First-principles data

- Al5P4As [I-4], (100) surface, 17.6 Å film: LDA calculated direct band gap 0.980 eV
- Pd2GeSi [Pmn21]: PET-OMat-S (machine-learned potential) minimum optical phonon frequency ω_min at the Γ point (imaginary modes negative) 82.63 cm⁻¹
- trigonal Cu2InAlO4 [No. 164], (11-20) face, 6.1 Å film: SevenNet-0 (machine-learned potential) specific surface energy 0.57 J m⁻²
- trigonal La2YLuO6 [No. 156], V_O⁰ (next to 3 La and 1 Y), 30-atom cell: PBEsol mean outward relaxation of the nearest neighbours around the defect 0.004 angstrom, maximum host-atom displacement Δr_max 0.106 angstrom
- trigonal GaAlN2 [No. 156], (11-20) face, 7.9 Å film: PBE0@PBE CBM depth below vacuum 2.82 eV
- orthorhombic In4PAs2Sb [No. 25]: PBEsol+D3(BJ) V/N 27.9 A^3/atom
- rhombohedral CsCd4As3 [No. 166]: LDA (remark: doubtful: it includes the strain energy of another functional's geometry) formation enthalpy -0.20 eV/atom
- orthorhombic SiGe [No. 51]: PET-OMAD-S (machine-learned potential) formation enthalpy 0.01 eV/atom
- tetragonal KLaTi2O6 [No. 121], (100) face, 10.9 Å film: vdW-DF-cx (remark: doubtful: it includes the strain energy of another functional's geometry) specific surface energy 1.17 J m⁻²
- Ba2Ag2CS [P-6m2], As substituting for C, 1 in 4: PBEsol cell length a 4.348 angstrom, cell parameter along the c axis 8.789 angstrom, mean distance between the dopant and its 3 nearest neighbours 2.757 angstrom, per-atom volume change ΔV/V0 3.690 %
- orthorhombic FeCoB2 [No. 38], (010) face, 4.3 Å film: SevenNet-l3i5 (machine-learned potential) specific surface energy 2.98 J m⁻²
- monoclinic In2SbBi [No. 11], (010) face, 9.7 Å film: PBEsol (remark: doubtful) density of electronic states g(E) within roughly 0.2 eV on either side of the Fermi level 0.358 states/eV per atom
- InGaAs2 [P3m1], (11-20) surface, 4.1 Å film: HSE06 CBM depth below vacuum 3.42 eV
- B27 TiSi, (001) face, 5.0 Å film: WC E_vac − EF 4.34 eV
- orthorhombic SiSeS [No. 50], As_Se, 1 in 16: PBE+D3(BJ) total spin moment per cell 1 Bohr magnetons, maximum local spin moment 0.262 Bohr magnetons
- O3-NaFeO2, As_O, 1 in 14: r2SCAN (remark: not the ground state) density of electronic states g(E) within roughly 0.4 eV on either side of the Fermi level 0.190 states/eV per atom, degree of spin polarisation around EF -93.47 %, total spin moment per cell 30 Bohr magnetons, maximum local spin moment 3.885 Bohr magnetons
- anatase-type SnO2, (100) face, 4.0 Å film: LDA calculated bandgap energy 1.83 eV [experiment: bulk SnO2 (rutile, P42/mnm): band gap 3.6 eV (direct, low temperature)]
- tetragonal Al5As2Sb3 [No. 119]: LAK calculated bandgap energy 1.41 eV
- CoNi2Si6 [Immm], Mn substituting for Co, 1 in 4: r2SCAN cell length a 3.774 angstrom, lattice parameter b 5.355 angstrom, cell parameter along the c axis 11.36 angstrom, mean distance between the dopant and its 8 nearest neighbours 2.302 angstrom, per-atom volume change ΔV/V0 0.498 %
- Li4MgHg2Ge [R3m], neutral Li-on-Hg antisite (14-fold site), 32-atom cell: vdW-DF density of electronic states g(E) within roughly 0.4 eV on either side of the Fermi level 0.252 states/eV per atom
- orthorhombic Zn3SSe2 [No. 36], (100) face, 17.6 Å film: LDA ionization potential (IP) 5.99 eV
- trigonal In2SeS [No. 164], 2D slab, 2 layers: PBEsol+D3 calculated direct band gap 1.273 eV
- trigonal Fe2Ni [No. 164], (10-11) face, 5.9 Å film: PBEsol density of electronic states g(E) within roughly 0.2 eV on either side of the Fermi level 1.118 states/eV per atom, degree of spin polarisation around EF -68.34 %, maximum local spin moment 2.793 Bohr magnetons
- trigonal Te [No. 152], (0001) face, 11.9 Å film: HSE03 (remark: doubtful) calculated direct band gap 0.859 eV [experiment: bulk Te (P3221): band gap 0.33 eV]